DFT results

r2SCAN+rVV10 predicts that the (10-14) surface of PbZn2TiO6 (R3) has an ionization potential (semilocal DFT) of 7.32 eV and a semilocal EA of 5.79 eV.
r2SCAN+rVV10 predicts that the (001) surface of PdAu2TiO6 (C2/m) has an ionization potential (semilocal DFT) of 6.86 eV and a semilocal EA of 5.49 eV.
r2SCAN+rVV10 gives orthorhombic gallium(III) sulfide(0 1 0) surface (Cmc2$_1$) an ionization potential (semilocal DFT) of 6.81 eV and a semilocal EA of 4.73 eV.
r2SCAN+rVV10 gives the (102) surface of WO3 (P21/c) an ionization potential (semilocal DFT) of 9.18 eV and a semilocal EA of 6.84 eV.
r2SCAN+rVV10 predicts that 2H-silver cobalt oxide(10-10) surface (P6$_3$/mmc) has an ionization potential (semilocal DFT) of 5.42 eV and a semilocal EA of 4.33 eV.
r2SCAN+rVV10 gives tetragonal Be$_9$Te$_6$Se$_2$Br$_2$(0 0 1) surface (P-4m2) an ionization potential (semilocal DFT) of 5.52 eV and a semilocal EA of 3.19 eV.
r2SCAN+rVV10 predicts that alpha-germanium monosulfide(1 0 0) surface has an ionization potential (semilocal DFT) of 5.04 eV and a semilocal EA of 3.68 eV. In the lab, GeS (Pnma) shows an electron affinity of 4.11 eV (photoemission ionisation energy minus band gap). In the lab, GeS (orthorhombic layered, Pnma) shows an ionisation energy of 5.74 eV (XPS).
r2SCAN+rVV10 gives the (001) surface of Li4TiS4 (I222) an ionization potential (semilocal DFT) of 7.55 eV and a semilocal EA of 6.25 eV.
r2SCAN+rVV10 gives the (0001) surface of ZnAlSbI (P-3m1) an ionization potential (semilocal DFT) of 4.32 eV and a semilocal EA of 3.38 eV.
r2SCAN gives the (0001) surface of Ca2PbBi2O9 (R-3) an ionization potential (semilocal DFT) of 7.66 eV and a semilocal EA of 6.07 eV.
r2SCAN+rVV10 gives a (0001)-oriented surface of trigonal sodium hexachloropalladate(IV) (P-31m) an ionization potential (semilocal DFT) of 8.08 eV and a semilocal EA of 6.22 eV.
r2SCAN+rVV10 predicts that chalcopyrite copper gallium sulfide(1 1 0) surface (atoms: as cut) has an ionization potential (semilocal DFT) of 5.05 eV and a semilocal EA of 3.64 eV.
r2SCAN+rVV10 gives the (110) surface of ZrPtGe (F-43m) an ionization potential (semilocal DFT) of 4.52 eV and a semilocal EA of 3.16 eV.
r2SCAN+rVV10 predicts that rhombohedral CsSbO$_3$(0001) surface (R-3) has an ionization potential (semilocal DFT) of 3.86 eV and a semilocal EA of 0.52 eV.
r2SCAN+rVV10 gives orthorhombic Al$_4$GeAs$_2$I$_2$(0 1 0) surface (C222$_1$) an ionization potential (semilocal DFT) of 4.69 eV and a semilocal EA of 3.04 eV.
r2SCAN+rVV10 gives the (0001) surface of CaGeCl6 (P312) an ionization potential (semilocal DFT) of 8.11 eV and a semilocal EA of 5.28 eV.
r2SCAN+rVV10 gives orthorhombic SiNI(0 1 0) surface (Pca2$_1$) an ionization potential (semilocal DFT) of 5.30 eV and a semilocal EA of 2.37 eV.
r2SCAN+rVV10 gives orthorhombic AgAlSeS(1 0 1) surface (I2$_1$2$_1$2$_1$) (atoms: as cut) an ionization potential (semilocal DFT) of 5.33 eV and a semilocal EA of 3.25 eV.
r2SCAN+rVV10 predicts that orthorhombic ThTeF$_2$(0 1 1) surface (Pmmn) has an ionization potential (semilocal DFT) of 5.05 eV and a semilocal EA of 3.39 eV.
r2SCAN+rVV10 predicts that monoclinic WMo$_2$O$_9$(0 0 1) surface (P2$_1$/m) has an ionization potential (semilocal DFT) of 8.90 eV and a semilocal EA of 6.82 eV.
r2SCAN+rVV10 predicts that hexagonal CsAs$_4$O$_6$I(0001) surface (P6/mmm) has an ionization potential (semilocal DFT) of 6.28 eV and a semilocal EA of 3.31 eV.
r2SCAN+rVV10 gives triclinic Tl$_2$ZnSe$_4$(1 1 0) surface (P1) an ionization potential (semilocal DFT) of 4.99 eV and a semilocal EA of 4.14 eV.
r2SCAN+rVV10 gives the (100) surface of Tl(BF4)F2 (Pnma) an ionization potential (semilocal DFT) of 10.44 eV and a semilocal EA of 6.85 eV.
r2SCAN+rVV10 predicts that defect chalcopyrite mercury thiogallate(1 0 2) surface has an ionization potential (semilocal DFT) of 6.72 eV and a semilocal EA of 4.65 eV.
r2SCAN+rVV10 predicts that monoclinic copper aluminum disulfide(0 1 0) surface (Cm) has an ionization potential (semilocal DFT) of 5.09 eV and a semilocal EA of 3.53 eV.
r2SCAN+rVV10 gives orthorhombic Hg$_2$GeO$_4$(0 0 1) surface (Fddd) an ionization potential (semilocal DFT) of 7.28 eV and a semilocal EA of 5.90 eV.
r2SCAN+rVV10 predicts that trigonal Tl$_2$Pb$_3$Cl$_{12}$(0001) surface (P-3) has an ionization potential (semilocal DFT) of 7.76 eV and a semilocal EA of 5.56 eV.
r2SCAN predicts that hexagonal NaScO$_2$(0001) surface (P6$_3$/mmc) has an ionization potential (semilocal DFT) of 2.06 eV and a semilocal EA of -2.46 eV.
r2SCAN+rVV10 predicts that tetragonal niobium oxyphosphate(0 0 1) surface (P4/n) has an ionization potential (semilocal DFT) of 9.39 eV and a semilocal EA of 5.51 eV.
r2SCAN+rVV10 predicts that trigonal RbKLiP(0001) surface (P-3m1) has an ionization potential (semilocal DFT) of 1.50 eV and a semilocal EA of 0.58 eV.
r2SCAN+rVV10 gives cubic Tl$_3$TaTe$_4$(1 1 0) surface (I-43m) an ionization potential (semilocal DFT) of 5.09 eV and a semilocal EA of 3.41 eV.
r2SCAN+rVV10 gives tetragonal Be$_4$AsTe$_2$I(1 0 2) surface (I-4) an ionization potential (semilocal DFT) of 5.52 eV and a semilocal EA of 3.65 eV.